β′-ZnAg [Pm-3m] was studied in GGA-PBEsol, where its volume equals 15 Å³ per atom. In experiments on ZnAg (Pm-3m), the volume is 15.72 Å³/atom (diffraction).
Within MACE-MPA-0 (machine-learned potential), rhombohedral CuAgTa₂O₆ [R32] is found to have a formation energy of -2.1 eV per atom.
rock-salt SnSe [Fm3̄m] was studied in GGA-PBE, where its volume equals 28 Å³ per atom. Measurements on SnSe (Fm-3m) find a volume of 27.27 Å³/atom (diffraction).
RbCuVN2 [P-4m2] was studied in GGA-PBEsol, where its density equals 4.822 g/cm³, its mean distance to the nearest neighbour equals 2.156 Å, its lattice constant a equals 3.503 Å, its lattice constant c equals 6.398 Å and its mean distance from the Rb site to its 6 nearest neighbours equals 2.987 Å.
rhombohedral YSc₂In₂N₅ [R3m] was studied in GGA-PBE, where its mean electron effective mass equals 0.36 electron masses.
WMoSe2Te2 [P-6m2] (-0.75% biaxial strain in the (0001) plane) was studied in PBE+D3(BJ), where its energy relative to the unstrained cell equals 1.593 meV/atom and its mean in-plane stress, positive in tension equals -1.494 GPa.
Within PET-OMat-S (machine-learned potential), monoclinic HfWGe₂Si₂ [C2] is found to have a shear modulus (Hill average) of 96.74 GPa, a Young's modulus (Hill average) of 240.2 GPa, a Poisson's ratio (Hill average) of 0.241, a longitudinal speed of sound in a polycrystal of 5.339 km/s, a transverse speed of sound in a polycrystal of 3.117 km/s and an elastic Debye temperature of 411.3 K.
emplectite (CuBiS₂) (+3% [100] uniaxial strain) was studied in HSE, where its computed smallest direct gap equals 1.287 eV. Measurements on unstrained CuBiS2 (Pnma) find a band gap of 1.65 eV (approximate value).
ScGaSe2Te [R3m] was studied in PBE+D3(BJ), where its density of states at the Fermi level equals 0.326 states/eV per atom.
Pb3CdSe2Te2 [R3m] (+2.25% shear strain between [11-20] and [1-100]) was studied in GGA-PBEsol, where its hole mass (harmonic mean over directions) equals 0.277 m_e, its energy relative to the unstrained cell equals 0.931 meV/atom and its shear stress equals 0.455 GPa.
Within GGA-PBEsol, orthorhombic LiH₂OCl [Cmcm] is found to have a mean electron effective mass of 0.46 electron masses.
zircon-type YVO₄ was studied in PBE+U, where its formation energy equals -3.2 eV per atom.